DFT results

r²SCAN predicts that Na3Nb5O10 (Amm2) has a ρ of 5.14 g/cm³, a cohesive energy of 6.10 eV/atom and a density of states at the Fermi energy of 0.30 per eV per atom.
r²SCAN gives ZrNi2Cu (Cmcm) a V/N of 13.3 Å3/atom.
r²SCAN gives FeMnPt2Sb2 (P-4m2) a calculated bandgap of 0.00 eV.
HSE gives CaIn2S4 (R-3m) an enthalpy of formation of -1.13 eV/atom.
r²SCAN gives La3O4 (P-3m1) a V/N of 18.4 Å3/atom.
r²SCAN gives CsO3P (Pnma) a ρ of 3.55 g/cm³, an energy relative to the most stable decomposition products of 13 meV/atom and a cohesive energy of 4.96 eV/atom.
r²SCAN gives MgNiSn (F-43m) a bulk modulus of 87 GPa.
r²SCAN+rVV10 gives F7RbSc2 (Cmmm) a shear modulus G of 44 GPa and a Young's modulus of elasticity of 113 GPa.
GGA-PBE predicts that BrNSr2 (R-3m) has an enthalpy of formation of -1.29 eV/atom.
GGA-PBE gives DyNi4B (P6/mmm) an enthalpy of formation of -0.50 eV/atom.
r²SCAN gives WP2 (C2/m) a calculated bandgap of 0.00 eV. Measurements on WP2 (Cmc21) find a band gap of 0 eV (a metal, no gap).
GGA-PBE gives Li3Sr5Ag (I4mm) a ρ of 2.77 g/cm³, an energy relative to the most stable decomposition products of 37 meV/atom, a cohesive energy of 1.76 eV/atom and a density of states at the Fermi energy of 1.05 per eV per atom.
r²SCAN gives CuLa3S7Sn (P63) a V/N of 23.7 Å3/atom.
the RPA on formation and cohesion (on PBEsol's orbitals) predicts that Li2SnZn (Fm-3m) has an E_coh (RPA) of 2.05 eV/atom.
r²SCAN+rVV10 predicts that CoFe2Se4 (I-4) has an enthalpy of formation of -0.28 eV/atom.
r²SCAN predicts that Gd2Th5O13 (P1) has a ρ of 9.25 g/cm³, an energy relative to the most stable decomposition products of 34 meV/atom and a cohesive energy of 7.78 eV/atom.
r²SCAN+rVV10 predicts that ZnAl2Te4 (Pmm2) has an enthalpy of formation of -0.51 eV/atom.
PBE+U predicts that MnO (Pmn21) has a max. atomic moment of 4.05 μB, a magnetisation μ0M of 0.00 T and a min(E_non-FM) − EFM of -128 meV per magnetic atom. In experiments on MnO (rock-salt, Fm-3m), the ordered moment is 4.7 μB (for Mn).
HSE predicts that CrMnRbSe2 (Cccm) has a calculated direct gap Eg^dir of 1.78 eV.
r²SCAN+rVV10 predicts that PRuTi (P-62m) has a net magnetization of 0.00 Bohr magnetons per atom.
HSE gives CsHgSeF (C2/m) a V/N of 36.6 Å3/atom.
r²SCAN+rVV10 predicts that Ba3GaSb3 (Pnma) has a net magnetization of 0.00 Bohr magnetons per atom.
r²SCAN gives NiO2Rb3 (P3121) a net magnetization of 0.00 Bohr magnetons per atom.
r²SCAN predicts that NaO6OsPbTi (Cm) has a max. atomic moment of 1.13 μB, a magnetisation μ0M of 0.00 T, a spin polarization ratio at the Fermi energy (absolute value) of 0.0 % and a min(E_non-FM) − EFM of -172 meV per magnetic atom.
r²SCAN0 gives CsLiO4S (P31c) a net magnetization of 0.00 Bohr magnetons per atom.
r²SCAN gives Ba3GeO9Si2 (Cm) a net magnetization of 0.00 Bohr magnetons per atom.
r²SCAN+rVV10 predicts that Cl3MoO (P42/mnm) has a net magnetization of 0.00 Bohr magnetons per atom.
r²SCAN predicts that Li2O4SiZn (I-42m) has a ρ of 3.56 g/cm³, an energy relative to the most stable decomposition products of 15 meV/atom and a cohesive energy of 5.06 eV/atom.
HSE predicts that SrAs2O6 (P63/mcm) has a calculated bandgap of 5.57 eV.
r²SCAN predicts that AuLuP (P63/mmc) has a V/N of 19.6 Å3/atom.
r²SCAN predicts that La3MnSi6 (Cmcm) has a ρ of 5.09 g/cm³, an energy relative to the most stable decomposition products of 5 meV/atom, a cohesive energy of 4.98 eV/atom and a density of states at the Fermi energy of 0.46 per eV per atom.
r²SCAN predicts that LiO6TaW (P-421m) has a ρ of 7.65 g/cm³, an energy relative to the most stable decomposition products of -6 meV/atom and a cohesive energy of 6.51 eV/atom.